Mn5GeSi2 (Cmcm) (elements: metals) was studied in r2SCAN meta-GGA, where its energy cost of the most favourable interchange of two atoms of different species equals 0.05 eV. Mn2VSbO6 (P21/c) was studied in r2SCAN+U, where its calculated smallest valence-to-conduction band separation at the same k-point equals 1.58 eV. The (111) surface of Zr4Pd2N (Fd-3m) was studied in r2SCAN meta-GGA, where its adsorption energy of the undissociated H₂O molecule with the r²SCAN meta-GGA equals -1.01 eV. Within r2SCAN+rVV10, a neutral Hg monovacancy (V_{Hg}) in tetragonal BeHgTe₂ (I4̄2d) is found to have a change in net spin moment caused by a single vacancy of 0.00 μB. delafossite CuInO2 (R-3m) was studied in r2SCAN meta-GGA, where its bulk elastic modulus equals 140 GPa. The (1 3 0) surface plane of tetragonal ZnCa₄O₅ (I4) was studied in band alignment (HSE06, as a correction to r2SCAN+rVV10), where its lower of the HSE06 electron and hole injection barriers from CdTe equals -0.61 eV, its HSE06 valence band offset (hole barrier) from CdTe at the most stable surface equals -0.61 eV and its HSE06 conduction band offset relative to CdTe for the most stable surface equals 3.98 eV. The (0 0 1) surface plane of monoclinic ErTl₃Se₃ (P2₁/m) was studied in r2SCAN meta-GGA (remark: 4f levels left out), where its IP equals 4.47 eV. Within DFT (PBEsol), trigonal HfSc₂N₃ (P3̄m1) is found to have an E_form of -2.08 eV per atom. Within r2SCAN meta-GGA, the (101̄1) surface plane of hexagonal Hf₂GeN (P6₃/mmc) is found to have a surface energy γ of 1.53 J/m^2. triclinic Mn₁₃Ge₂ (P1̄) was studied in r2SCAN meta-GGA, where its average formation energy E_f for a vacancy set equals 1.01 eV. liebenbergite (Ni₂SiO₄) was studied in r2SCAN+U, where its E_form equals -2.05 eV per atom. In experiments on Ni2SiO4 (Pnma), the formation enthalpy is -1397 kJ/mol (olivine, 298.15 K, combined solution calorimetry and phase equilibria). Within HSE06 hybrid DFT, rhombohedral CoCa₄O₆ (R3̄c) is found to have a calculated electronic band gap of 3.04 eV. The (0001) surface plane of rhombohedral Be₁₇Zr₂ (R3̄m) was studied in r2SCAN+rVV10, where its surface energy γ equals 2.77 J/m^2. Within r2SCAN+rVV10, hexagonal LuCl₃ (P6₃/mmc) is found to have a mass density of 3.80 g/cc, an energy above the lowest-energy combination of other phases of 116 meV per atom and a cohesive energy per atom of 4.64 eV per atom. When LuCl3 (C2/m) is measured, the density is 3.98 g/cm³ (given as specific gravity). AgCd2GaSe2S2 (Cm) was studied in r2SCAN+rVV10, where its bulk elastic modulus equals 52 GPa. The (1 0 0) surface plane of monoclinic In₃PdMg (P2₁/c) was studied in RPBE (remark: on the second side of (100), next to In and Mg), where its RPBE activation energy for N₂ dissociation from the gas phase equals 3.84 eV, its final-state energy E_FS for N₂ dissociation (adjacent fragments, RPBE) equals 2.55 eV and its RPBE transition-state energy for N₂ dissociation equals 3.838 eV.